DFT results

ordered Hf$_{0.25}$Zr$_{0.75}$IrSb [P-42m] was studied in vdW-DF3-opt2, where its heat of formation equals -0.64 eV per atom.
zircon-type O$_4$VYb was studied in PET-OMat-S (machine-learned potential), where its V/N equals 13.2 Å³ per atom. Experiment gives it a volume of 12.87 Å³/atom (diffraction).
Neutral Te on the Cd site in ordered Cd$_{0.25}$Zn$_{0.75}$Se$_{0.5}$Te$_{0.5}$ [R3m] (32-atom cell, chemical potentials of the pure elements) was studied in HSE, where its defect formation energy equals 3.08 eV.
In$_2$La$_4$O [I4/mmm] was studied in MACE-MPA-0 (machine-learned potential), where its lowest q = 0 optical phonon frequency ν$_{opt}$ (minus sign if imaginary) equals 39.92 cm⁻¹.
Within HSE, La$_8$PSbTe$_6$ [C2/m] is found to have a density of states within about 0.4 eV of the Fermi energy of 0.426 states/eV per atom.
The (100) surface of LaCoN3 [P-1] (16.2 Å film) was studied in GGA-PBEsol, where its calculated direct band gap equals 0.365 eV.
Fe$_3$O$_4$ [I4$_1$/amd] was studied in r²SCAN, where its a-axis lattice constant equals 5.975 Å and its unit-cell parameter c equals 8.445 Å.
Within r²SCAN, the (11-20) N$_4$Ti$_2$VZr surface [R-3m] (slab thickness = 6.0 Å) is found to have an average nearest-neighbor distance ⟨d$_{NN}$⟩ of 1.987 Å, a separation of the film's two opposite outermost atomic planes of 4.814 Å and a shortest interatomic distance of 1.899 Å.
CaSr$_2$ [I4/mmm] was studied in r2SCAN+D4, where its density of states within about 0.2 eV of the Fermi energy equals 1.259 states/eV per atom.
Ru substituting for Ag in chalcopyrite AgAlSe2 [I-42d] (1 in 10) was studied in r²SCAN, where its ΔE$_{sub}$ equals 2.31 eV.
Within SOGGA, Ge$_2$HfNbNi [C2/m] is found to have a density of states within about 0.4 eV of the Fermi energy of 0.507 states/eV per atom.
Within EAM (force field), the (100) surface of Ta5Co [C2/m] (4.8 Å film) is found to have a surface energy σ of 2.48 J/m2.
Within GGA-PBEsol, the (10-11) surface of IrCo [P-3m1] (4.4 Å film) is found to have a surface energy σ of 3.19 J/m2.
SrLaAgTe3 [P21/m] was studied in WC, where its electron effective mass m* equals 0.42 m0.
The neutral Ba vacancy (9-fold site) in Ba$_3$O$_7$Sc$_2$ [I4/mmm] (60-atom cell, chemical potentials of the pure elements) was studied in PET-OMAD-S (machine-learned potential), where its defect formation energy equals 8.41 eV.
ordered CaLaAg$_4$Si$_{3.75}$Ge$_{0.25}$ [I4mm] was studied in r²SCAN, where its a-axis lattice constant equals 8.562 Å and its unit-cell parameter c equals 21.26 Å.
Within r²SCAN, an Er atom occupying a Ca lattice site in fluorite CaF$_2$ (1 out of 8) is found to have a net spin magnetisation per cell of 2.073 Bohr magnetons and a max. atomic spin moment m$_s$ of 2.165 Bohr magnetons.
Within r²SCAN, the neutral Zr self-interstitial in face-centered cubic Zr (27 atoms per supercell) is found to have a maximum host-atom displacement of 0.340 Å.
Within r²SCAN, the (10-11) BaBiBrCa surface [R-3m] (slab thickness = 4.5 Å) is found to have a surface energy σ of 0.39 J/m2.
Within r²SCAN, a Fe atom occupying a Cu lattice site in CoCuNiTi [Pmmm] (1 out of 8) is found to have an a-axis lattice constant of 3.376 Å, a lattice parameter b of 3.628 Å, a unit-cell parameter c of 3.790 Å, an average nearest-neighbor distance at the 12-coordinate dopant site of 2.545 Å and a ΔV$_{atom}$/V$_{atom}$ of 0.257 %.
the (10-10) Cl$_6$CrNaTl$_2$ surface [P-3m1] (slab thickness = 6.0 Å) was studied in r2SCAN+rVV10, where its net magnetic moment μ equals 0.30 Bohr magnetons per atom.
Within GAM, S$_3$Ta$_2$ [P2$_1$/m] is found to have a calculated band-gap energy of 0.00 eV.
A Cl atom occupying an O lattice site (4-fold site) in CaIrO$_3$ [Cmcm] (1 out of 18) was studied in GGA-PBEsol, where its density of states within about 0.4 eV of the Fermi energy equals 0.522 states/eV per atom.
Within SevenNet-0 (machine-learned potential), the (10-10) surface of LiIO3 [P63] (9.4 Å film) is found to have a surface energy σ of 0.36 J/m2.